Calculated properties

1. GeZrO4 (#115): GGA-PBE V/N 11 Å^3/atom; vs measured: GeZrO4 (I41/a): volume 10.41 Å³/atom (diffraction)
2. CO2 (#15): r²SCAN hole effective mass (harmonic mean over directions) 1.816 m_e